Calculated properties

r2SCAN meta-GGA run on Pt2Pd3La [P6/mmm] finished: volume = 19 Å³ per atom
r2SCAN meta-GGA run on In2La5Si [Pbam] finished: volume = 32 Å³ per atom
r2SCAN meta-GGA run on Ni8Pt [I4/mmm] finished: volume = 11 Å³ per atom
r2SCAN meta-GGA run on Mo3Rh2N [P4132] finished: volume = 13 Å³ per atom
r²SCAN+rVV10 run on RbO8F6 [P-1] finished: volume = 14 Å³ per atom
r2SCAN meta-GGA run on Zn3IrBa [Imma] finished: volume = 22 Å³ per atom
r²SCAN+U run on RbFeS2O8 [C2/m] finished: volume = 15 Å³ per atom
r2SCAN meta-GGA run on Sn7Co5 [I4mm] finished: volume = 18 Å³ per atom
r2SCAN meta-GGA run on PtV5 [C2/m] finished: volume = 13 Å³ per atom
r2SCAN meta-GGA run on Nb5Mo4Ni [P4/mmm] finished: volume = 16 Å³ per atom
r2SCAN meta-GGA run on Cu2PtMn [P4/mmm] finished: volume = 13 Å³ per atom
r2SCAN meta-GGA run on Ga2ZnCu5 [I4/mmm] finished: volume = 13 Å³ per atom
r²SCAN+rVV10 run on Sn2KI6 [C2/m] finished: volume = 45 Å³ per atom
r2SCAN meta-GGA run on AlMnLaGe2 [I-4m2] finished: volume = 20 Å³ per atom
r2SCAN meta-GGA run on GaAuTi4N2 [P-6m2] finished: volume = 13 Å³ per atom
r²SCAN+U run on Fr2MoF6 [I4/mmm] finished: volume = 22 Å³ per atom
r²SCAN+U run on V4FeCoO12 [P1] finished: volume = 14 Å³ per atom
r²SCAN+rVV10 run on C10H10F6N2PPd [P-1] finished: volume = 10 Å³ per atom
r2SCAN meta-GGA run on Mn4GaSnC2 [P-6m2] finished: volume = 12 Å³ per atom
r2SCAN meta-GGA run on Pt2Ni3Fe3 [Pmmm] finished: volume = 12 Å³ per atom
r2SCAN meta-GGA run on Ni4Mg4La3 [Immm] finished: volume = 21 Å³ per atom
r2SCAN meta-GGA run on Sn2AgCuBa [I-4m2] finished: volume = 26 Å³ per atom
r²SCAN+rVV10 run on YFrTe2 [R-3m] finished: volume = 40 Å³ per atom
r²SCAN+U run on vanadium(IV) oxide [P2_1/c] finished: volume = 10 Å³ per atom [lab value: VO2 (C2/m): volume = 11.42 Å³/atom (diffraction)]